DFT results

Crystal & Symmetry & Case & Method & Remark & Result & measured \\
\hline
TiN & - & (110) plane strained biaxially by -0.75% & GGA-PBE & - & computed VBM–CBM gap 0.00 eV & unstrained TiN (rock-salt (B1), Fm-3m): band gap 0 eV (a metal, no gap) \\
MgMnZnN$_3$ & Cc & (100) plane strained biaxially by -2.4% & GGA-PBE & - & lattice constant a 9.920 Å; b-axis length 5.486 Å; unit-cell edge length c 5.056 Å; density 4.506 g/cm³; average nearest-neighbor distance ⟨d$_{NN}$⟩ 1.855 Å; shortest Mg–neighbor distance in the first coordination shell 2.068 Å & - \\
Ni$_2$Cu$_3$ & C2/m & (001) plane strained biaxially by +2.4% & GGA-PBE & - & E(ε) − E(0) 8.142 meV atom⁻¹; average in-plane normal stress (+ tensile, − compressive) 4.538 GPa & - \\
MnCu$_4$Ni$_3$O$_8$ & R-3m & - & PBE+U & - & cell volume per atom 9.7 Å³/atom & - \\
NaMgNdHg & F-43m & -2% uniaxial deformation along [001] & SevenNet-l3i5 (machine-learned potential) & not the ground state & cell volume per atom 27.1 Å³/atom & - \\
Ni8GeSi7 & Cm & -1.5% biaxial strain in the (001) plane & GGA-PBEsol & - & cell volume per atom 11.8 Å³/atom & - \\
Ba2FeTaO6 & P4/mmm & -2.4% uniaxial strain along [100] & GGA-PBE & not the ground state & density of electronic states g(E) within roughly 0.2 eV on either side of the Fermi level 0.230 states/eV per atom; spin polarization near the Fermi level -56.19 %; max. atomic spin moment m$_s$ 3.468 μB; E(ε) − E(0) 6.494 meV atom⁻¹; applied uniaxial stress (σ > 0 for tension) -6.224 GPa & - \\
Pb2BiTaO6 & Pmna & - & vdW-DF-C09 & - & cell volume per atom 15.2 Å³/atom & - \\
NbW$_2$MoS$_8$ & Pmm2 & - & GGA-PBEsol & doubtful: it includes the strain energy of another functional's geometry & formation enthalpy -0.99 eV per atom & - \\
WMoTe$_4$ & - & 2D sheet, biaxial in-plane strain ε = +2% & GGA-PBEsol & - & conduction band minimum below the vacuum level 3.92 eV & - \\
NaZn$_2$Ge$_2$ & I4/mmm & at a pressure of 0.5 GPa & GGA-PBEsol & - & cell volume per atom 18.5 Å³/atom & - \\
W$_2$Mo$_2$S$_5$Se$_3$ & P3m1 & (0001) plane strained biaxially by +2.4% & PET-MAD-S 1.6+D3(BJ) (machine-learned potential) & - & lowest optical-branch frequency at the BZ center (negative for an imaginary mode) 13.10 cm-1 & - \\
Ge$_2$SiN$_4$ & Cc & under biaxial strain of +2.4% in the (001) plane, other dimensions fixed & PET-OMAD-S+D3(BJ) (machine-learned potential) & - & E(ε) − E(0) 19.06 meV atom⁻¹; average in-plane normal stress (+ tensile, − compressive) 11.42 GPa & - \\
Tl$_3$Al & P-6m2 & at a pressure of 2 GPa & PW91 & - & cell volume per atom 26.7 Å³/atom & - \\
Ca$_5$ZnO$_6$ & P-6m2 & under biaxial strain of +3% in the (0001) plane, other dimensions fixed & rigid-ion Morse (force field) & - & E(ε) − E(0) 17.16 meV atom⁻¹; average in-plane normal stress (+ tensile, − compressive) 5.188 GPa & - \\
KBiS$_2$ & Cmmm & 67% unlike-species pairs, P2/m ordering & GGA-PBEsol & - & cell volume per atom 25.0 Å³/atom & KBiS2 (R-3m): volume 27.18 Å³/atom (293 K, diffraction) \\